compound & space group & case & experiment & method & remark & result \\
\hline
Au2ZnGa3 & #132 & - & - & PBEsol+D3(BJ) & doubtful: it includes the strain energy of another functional's geometry & enthalpy of formation -0.16 eV atom⁻¹ \\
Ba5Ga & P4/mmm & - & - & DFT-r2SCAN & - & elastic stiffness c33 14.93 GPa; elastic stiffness c44 6.02 GPa; ν_H 0.289; aggregate compressional wave velocity V_P 2.153 km/s; transverse acoustic velocity v_T in polycrystalline form 1.174 km/s; θ_D from the mean sound velocity 102.8 K \\
Fe2CoNi4 & #44 & - & - & PET-OMat-S (machine-learned potential) & - & shear modulus (VRH average) 79.01 GPa; Hill-averaged Young's modulus 206.1 GPa; ν_H 0.304; aggregate compressional wave velocity V_P 5.679 km/s; transverse acoustic velocity v_T in polycrystalline form 3.014 km/s; θ_D from the mean sound velocity 450.1 K \\
Ru5Ir2Si2Ge2 & P3m1 & - & - & mBEEF & - & net magnetic moment μ 0.15 μ_B/atom \\
Al4ZrGeS10 & Amm2 & +1% biaxial strain in the (100) plane & - & GLLB-SC & - & hole effective mass (harmonic mean over directions) 0.585 m₀ \\
silicon monophosphide & #164 & - & SiP (Cmc21): band gap = 1.71 eV & PBE0 & - & computed minimum vertical band gap 3.333 eV \\
alpha-Sr2VO4 & I4/mmm & -1.5% biaxial strain in the (100) plane & - & DFT-HSE06 & doubtful: the cells may be in different spin or electronic states, so their differences needn't come from the stated change & maximum local spin moment 0.944 μB \\
Hf3Ga5 & #47 & - & - & DFT-PBEsol & - & DOS near E_F (about ±0.2 eV) 0.472 states/eV per atom \\